Simulation summary

We ran optB86b-vdW on a neutral vacancy on the iridium sublattice (site 1 of 2) in VCrIr₆ (P6̄m2, hexagonal) (24-atom supercell) and found that its near-Fermi-level density of states (DOS, window half-width ≈ 0.4 eV) is 0.732 states/eV per atom.
We ran r²SCAN on Ru4IrPtNi2Al8 (Fmm2) and found that its enthalpy of formation is -0.86 eV/atom.
We ran r²SCAN on the (100) facet of Ta₃Mo (P2₁/m, monoclinic) (10.6 Å thick film) and found that its work function is 3.90 eV.
When the (110) facet of Ti₃RhZn₂ (P4mm, tetragonal) (6.6 Å thick film) is calculated with HSE (remark: doubtful: it includes the strain energy of another functional's geometry), the surface energy γ is 2.00 J/m^2.
When KZnP (P63/mmc) is calculated with GGA-PBEsol, the V/N is 23.6 Å3/atom. As measured, KZnP (P63/mmc) has a volume of 24.48 Å³/atom (diffraction).
We ran SCAN on a substitutional carbon impurity at the oxygen site (site 3 of 3) in CaV₂O₆ (C2/m, monoclinic) (1 of 18 replaced) and found that its total magnetic moment per cell is 2 μ_B.
When the (100) facet of In₂Ga₃As₃Sb₂ (Imm2, orthorhombic) (6.3 Å thick film) is calculated with r²SCAN, the ionisation energy is 4.96 eV.
When Ag3TeSe3F (R3m) is calculated with HSE, the median photon energy of the optical transitions is 5.589 eV.